{"formula": "Al5GaP6", "sg": "Cm, no. 8", "xc": "DFT-PBEsol", "min. Al–1NN distance [Å]": 2.366, "maximum first-shell Al–neighbour separation r_max [Å]": 2.370}
{"formula": "AuCuSn8", "sg": "C222, no. 21", "case": "-2% uniaxial strain parallel to [100]", "xc": "optB88-vdW", "E_strained − E_unstrained [meV atom⁻¹]": 1.915, "uniaxial stress (tension positive) [GPa]": -1.187}
{"formula": "Hg8S7Se", "sg": "P3m1", "xc": "SevenNet-l3i5 (machine-learned potential)", "remark": "without LO-TO splitting", "highest optical phonon frequency at Γ [cm^-1]": 270}
{"formula": "AlAs2Ga2Sb", "sg": "Cm, no. 8", "xc": "DFT (LDA)", "hole effective mass (harmonic mean over directions) [mₑ]": 0.106}
{"formula": "AsPPbZn", "sg": "R3m, no. 160", "xc": "PET-OMat-S (machine-learned potential)", "volume per atom [Å³ per atom]": 26.2}
{"formula": "ordered W0.25Mo0.75S2", "sg": "Imm2, no. 44", "case": "-1% uniaxial strain parallel to [001]", "xc": "GFN1-xTB (tight binding)", "remark": "doubtful: it relaxed to a cell whose proportions differ from the given one's by over 8%", "volume per atom [Å³ per atom]": 17.5}
{"formula": "HfO8Si2Zr", "sg": "I-4m2, no. 119", "case": "+3% biaxial (001) strain at constant perpendicular cell length", "xc": "optB88-vdW", "E_strained − E_unstrained [meV atom⁻¹]": 26.25, "mean in-plane normal stress in the tension-positive convention [GPa]": 11.66}
{"formula": "LiCuAl2", "sg": "Fm-3m", "case": "on the lattice of LiPdAl2", "xc": "DFT-PBEsol", "lowest Γ-point phonon frequency excluding acoustic modes (imaginary reported as negative) [cm^-1]": 171.2}
{"formula": "AgMn3Fe2O8", "sg": "R3m", "case": "at 3 GPa", "xc": "DFT-PBEsol", "lattice parameter a [Å]": 5.748, "lattice constant c [Å]": 15.05, "calculated density [g/cm³]": 5.928, "average nearest-neighbor distance [Å]": 1.929, "average distance from the Ag site to its 4 nearest neighbors [Å]": 2.102}
{"formula": "InF3", "sg": "Pm-3m", "case": "-3% biaxial strain in the (110) plane", "xc": "MACE-MPA-0+D3(BJ) (machine-learned potential)", "volume per atom [Å³ per atom]": 17.9, "expt.": "unstrained InF3 (R-3c): volume = 15.19 Å³/atom (diffraction)"}
{"formula": "Hg2S3SeZn2", "sg": "P3m1, no. 156", "xc": "DFT-PBEsol", "remark": "doubtful: the gap is so narrow that the bands may be inverted", "me* [mₑ]": 0.04}
{"formula": "In3N6Sc2Y", "sg": "P3m1, no. 156", "xc": "DFT (LDA)", "me* [mₑ]": 0.47}
{"formula": "MoReTe4", "sg": "P-6m2, no. 187", "case": "at 1.5 GPa", "xc": "rVV10", "net magnetic moment μ [μ_B/atom]": 0.09}
{"formula": "AuMn", "sg": "R-3m, no. 166", "xc": "LDA (VWN)", "remark": "not the ground state", "mean carrier speed at the Fermi energy [10⁵ m/s]": 4.194, "maximum local spin moment [μB]": 3.551, "expt.": "AuMn (distorted CsCl type, P4/mmm): ordered moment = 3.5 μB (for Mn)"}
{"formula": "ordered Ta0.5Nb0.5P", "sg": "P1, no. 1", "xc": "PET-MAD-S 1.6+D3(BJ) (machine-learned potential)", "bulk modulus [GPa]": 173}
{"formula": "w-aluminium nitride", "case": "+2.4% biaxial (11-20) strain at constant perpendicular cell length", "xc": "PBE+D3", "E_strained − E_unstrained [meV atom⁻¹]": 16.93, "mean in-plane normal stress in the tension-positive convention [GPa]": 10.18}